formula; space group; system; experiment; functional; remark; volume per atom [Å³ per atom]
InGa3N3As; Cm; +3% biaxial strain in the (010) plane; -; GFN1-xTB (tight binding); -; 16.5
K3OCl; P4/mbm; -; -; HSE06; -; 27.3
Hf2Mo; C2/m; -; -; PET-OMat-S (machine-learned potential); -; 20.0
Ba2Rh2Zn; R-3m; -1.6% biaxial strain in the (0001) plane; -; HSE06; -; 32.6
InB3As2Sb2; R3m; -; -; LDA; -; 18.6
ordered Ga0.8Al0.2N; I-4m2; -; -; PBEsol; -; 11.2
In3Al2AsN2P2; Cm; -; -; r2SCAN; -; 19.2
Li5PSe; P4/mmm; -; -; SCAN; -; 15.1
RbBrF2; R-3m; -1.5% biaxial strain in the (0001) plane; -; r2SCAN; -; 26.8
ordered In0.25Ga0.75Sb; Pmm2; -; -; PBEsol; -; 30.0
ordered Sr0.25Ca0.75O; Pm-3m; -; -; rigid-ion Morse (force field); -; 14.5
BaSeS; Cmcm; -; -; r2SCAN+D3(BJ); -; 30.2
Heusler TiFe2Sn; -; -; volume = 14.01 Å³/atom (diffraction); BEEF-vdW; -; 13.8
VCu; Pm-3m; -; -; LDA; -; 12.1
Ti4TaIr3; I4/mmm; -; -; r2SCAN; -; 15.2
LaPtGe2Si; I4mm; -; -; PBEsol; -; 19.2
Ge2Bi2Se5; R3m; -; -; rVV10; -; 28.1
rock-salt BaO; Fm-3m; -; -; PBEsol; -; 20.9
1T-PdSe2; P-3m1; -; PdSe2 (Pbca): volume = 21.20 Å³/atom (diffraction); MACE-MPA-0 (machine-learned potential); -; 20.4
CaTiF6; Fm-3m; -; CaTiF6 (R-3m): volume = 16.99 Å³/atom (diffraction); LDA; -; 16.6
Zr3IrGa5; P-62m; -; -; optB88-vdW; -; 17.8
Cu3InFe2S6; C2; -; -; PBEsol; not the ground state; 18.2
La2LuSnN; P4/mmm; -; -; TM; doubtful: the cell isn't fully relaxed; 24.4
NaIrTe2; P63/mmc; (0001)-plane biaxial strain: +0.75%; -; MS1; -; 26.0
SrTa2O6; C2/m; -; SrTa2O6 (Pnma): volume = 13.12 Å³/atom (diffraction); PBEsol; -; 14.6
TiTaWMo; Pm; -; -; PET-OMat-S (machine-learned potential); -; 16.6
GaPSSe3; P1; (001)-plane biaxial strain: +1.5%; -; PET-MAD-S 1.6 (machine-learned potential); -; 26.2
Al2O3; P63/mmc; pressurized to 8 GPa; Al2O3 (R-3c) at ambient pressure: volume = 8.50 Å³/atom (diffraction); PET-OMat-S (machine-learned potential); -; 9.0
C11b Ti2Pd; -; -; volume = 16.00 Å³/atom (diffraction); MACE-MPA-0 (machine-learned potential); -; 16.0
Nb5Ga; P2/m; -; -; PBEsol; doubtful: it relaxed to a cell whose proportions differ from the given one's by over 8%; 17.0
CaZnGe; P63/mmc; -; -; HSEsol; -; 21.2
In2Ga4NP4As; P1; -; -; r2SCAN+rVV10; -; 20.3